compound	space group	system	functional	remark	result	experiment
CaMgIn2	Fm-3m	-	GGA-PBEsol	without LO-TO splitting	top zone-centre optical mode 182 cm^-1	-
SrSnO3	R-3	-	GGA-PBEsol	-	calculated E_gap 2.8 eV	SrSnO3 (perovskite, Pnma): optical gap 4.06 eV
BaCdF4	Cmc2_1	-	GGA-PBEsol	-	enthalpy of formation -3.0 eV/atom	-
wurtzite GaN	P63mc	-2% biaxial strain in the (10-10) plane	GGA-PBEsol	-	static ε_r 10	unstrained GaN (hexagonal, P63mc): static permittivity 9 (298 K)
H2Cd2O3	P-3m1	-	BEEF-vdW	-	enthalpy of formation -1.0 eV/atom	-
CoRh2Ir	I-4m2	-	LDA	-	net magnetization 0.5 μ_B/atom	-
TiIr2Cu	I4/mmm	-	PBEsol+DMFT	-	highest long-lived on-site d-electron moment in the paramagnetic (PM) phase 0.065 μ_B; maximum short-time (τ = 0) d-shell moment 1.549 μ_B; mass enhancement factor 1.027	-
RbRhTe2	R-3m	in the KRhTe2 lattice	r²SCAN	-	lowest zone-centre optic mode frequency (negative when imaginary) 74.60 cm^-1	-
NaLaVO4	P4/nmm	uniaxial [001] strain of -2.25%	SevenNet-0 (machine-learned potential)	not the ground state	lowest zone-centre optic mode frequency (negative when imaginary) 60.17 cm^-1	-
InGa2Al3P6	P-4m2	-	PBEsol+D3	-	m_h* (harmonic average over directions) 0.278 mₑ	-
TiPtSi	F-43m	at 6 gigapascals	DSH	-	calculated lowest direct bandgap 2.606 eV	-
LuAlO3	R3c	-	r²SCAN	without LO-TO splitting	top zone-centre optical mode 764 cm^-1	-
BiRhI6	C2	-	RS-DDH+SOC	-	calculated lowest direct bandgap 2.006 eV	-
CaGa2P2O7	R32	-	SevenNet-l3i5 (machine-learned potential)	-	volume per atom 15 A^3/atom	-
magnesite (MgCO3)	-	uniaxial [1-100] strain of -4.5%	ωB97X	-	calculated E_gap 12.5 eV	-
ordered MgS0.25Se0.5Te0.25	P-4m2	-	GGA-PBEsol	-	lowest zone-centre optic mode frequency (negative when imaginary) 47.22 cm^-1; direction-averaged optical dielectric constant 4.921; directionally averaged lattice thermal conductivity κ_L at 300 K 6.923 W/m·K; phonon thermal conductivity perpendicular to the c-axis at 300 K 8.201 W/m·K; c-axis phonon thermal conductivity κ_ph at T = 300 K 4.368 W/m·K; lattice thermal conductivity (κ_xx + κ_yy + κ_zz)/3 at 300 K with one isotope per element 7.190 W/m·K	-
Zr2TaRu6Al3	Cmmm	on the lattice of Zr2TaRu6In3	HSE12s	-	N(E) within ~0.4 eV of E_F 0.299 states/eV per atom	-
Li4HgN2	R-3m	-	SevenNet-0 (machine-learned potential)	-	enthalpy of formation -0.3 eV/atom	-
Ti4InGeN2	P-6m2	-	r²SCAN	-	phonon-limited basal-plane resistivity at 300 K 27.17 μΩ cm; ρ_c (phonon-limited, 300 K) 64.04 μΩ cm; total EPC strength λ 0.467; electron MFP at 300 K 4.991 nm	-
PCl3	P63	at 0.5 GPa	LDA	-	volume per atom 24 A^3/atom	-
A15 Nb3Os	Pm-3n	-	GGA-PBEsol	-	Voigt-Reuss-Hill Poisson ratio ν_VRH 0.326; longitudinal sound speed in the polycrystalline material 5.654 km/s; v_t (polycrystal) 2.873 km/s; elastic Debye temperature θ_D 375.4 K	-
ordered GaP0.75As0.25	R-3m	-	r²SCAN	-	calculated E_gap 0.0 eV	GaP0.75As0.25 (alloy, F-43m): band gap 2.12 eV (300 K, indirect, single-crystal epitaxial film, optical measurement)
ZrSe5	Cmcm	uniaxial [001] strain of -2.4%	LDA	-	volume per atom 25 A^3/atom	-
TaRuNiAl	P4mm	-	AM05	-	volume per atom 14 A^3/atom	-
HfNb2Si2C5	R3m	-	r²SCAN	-	lowest zone-centre optic mode frequency (negative when imaginary) 42.70 cm^-1	-
NiAs-type BaO	P63/mmc	-3% biaxial strain in the (11-20) plane, other dimensions held	MACE-MPA-0 (machine-learned potential)	-	strain-induced change in total energy 20.04 meV atom⁻¹; average in-plane stress (tensile positive) -5.185 GPa	-
InGa2P3	I-4m2	biaxially strained by -1.5% in the (001) plane	HSEsol	-	calculated E_gap 2.0 eV	-
ordered Al0.25In0.75P0.75Sb0.25	Pm	uniaxial [100] strain of +2.4%	PET-MAD-S 1.6 (machine-learned potential)	-	strain-induced change in total energy 2.612 meV atom⁻¹; uniaxial normal stress (compression negative) 1.358 GPa	-
BaCuZnIn	R3m	in the BaPtZnIn lattice	HSE	-	calculated E_gap 0.0 eV	-
YHf2Ir2	Fmmm	-	HSE	-	N(E) within ~0.4 eV of E_F 0.629 states/eV per atom; highest phonon frequency at q = 0 for the cell used in the calculation 203.0 cm^-1	-
ZnTeO4	P2/c	at 8 GPa	HSE	-	lowest zone-centre optic mode frequency (negative when imaginary) 131.0 cm^-1	-
InGaZnO4	R3m	-	B1WC	-	calculated E_gap 2.7 eV	InGaZnO4 (R-3m): band gap 3.27 eV (powder, optical gap)